Calculated properties

Within DFT-LDA, a hafnium-on-tantalum substitution in Ta2NbN3 (R32) (1 in 8) is found to have a calculated HOMO-LUMO gap of 0.000 eV.
In the lab, Se (P3121) shows a = 4.364, c = 4.959 Å (grey, hexagonal (A8), 293 K). Within PBE+D3(BJ), selenium (Se) (P3121) is found to have a lattice constant a of 4.068 angstrom and a lattice parameter c of 5.130 angstrom.
A zirconium-on-calcium substitution (next to 2 Ca and 10 Sr) in Sr5Ca3 (I4/mmm) (1 in 12) was studied in DFT (PBEsol), where its density of states within about 0.4 eV of the Fermi energy equals 1.240 states/eV per atom.
The (11-20) surface of GeSiC2 (R3m) (6.3 Å film, hydrogen-capped) was studied in DFT (PBEsol), where its ionization energy equals 4.86 eV.
Within AM05, As substituting for Si (site 3 of 3) in ZrTi3Si4 (Cmc21) (1 in 16) (remark: doubtful: it includes the strain energy of another functional's geometry) is found to have a ΔE_sub of 0.40 eV.
The (11-20) surface of IGZO (InGaZnO4) (R3m) (8.3 Å film) was studied in DFT (PBEsol), where its specific surface energy equals 1.12 J/m2.
the rutile-type rhodium dioxide (110) surface (6.3 Å film) was studied in optB88-vdW, where its specific surface energy equals 1.53 J/m2.
the Al3PAs2 (11-20) surface (P3m1) (6.0 Å film) was studied in DFT (PBE), where its electron affinity equals 5.06 eV.
MgCdHgZnS4 (P3) was studied in DFT (PBEsol), where its V/N equals 22.9 Å^3/atom.
Within r2SCAN meta-GGA, the Zn3SSe2 (100) surface (Cmc21) (5.9 Å film) is found to have a specific surface energy of 0.43 J/m2.
the CeFeCoP2 (100) surface (I-4m2) (5.6 Å film) was studied in DFT (PBE) (remark: doubtful), where its average nearest-neighbour interatomic distance equals 2.296 angstrom, its film thickness measured between the outermost atomic centers equals 4.213 angstrom and its shortest interatomic distance d_min equals 2.103 angstrom.
Within DFT (PBEsol), InGa2AlO6 (R3) is found to have an isotropic shear modulus μ (Hill approximation) of 89.71 GPa, a VRH-averaged elastic modulus E of 234.9 GPa, an elastic stiffness constant C11 of 362.8 GPa, an elastic stiffness constant C12 of 167.2 GPa, an elastic stiffness constant C13 of 120.5 GPa and an elastic stiffness constant C33 of 315.8 GPa.
In2AlPAs2 (Cm) was studied in DFT (PBE), where its bulk modulus K equals 59 GPa.
Experiment gives bulk In (I4/mmm) a band gap of 0 eV (a metal, no gap). the face-centered tetragonal indium (100) surface (10.1 Å film) was studied in DFT (PBEsol), where its calculated band-gap energy equals 0.00 eV.
Within DFT (PBEsol), FeGa (Pm-3m) is found to have an E_form of -0.12 eV atom⁻¹.
Within DFT (PBE), an atomically thin sheet of PdTiMoS6 (Cm) (1 layer) (remark: doubtful: it includes the strain energy of another functional's geometry) is found to have an E_form of -0.70 eV atom⁻¹.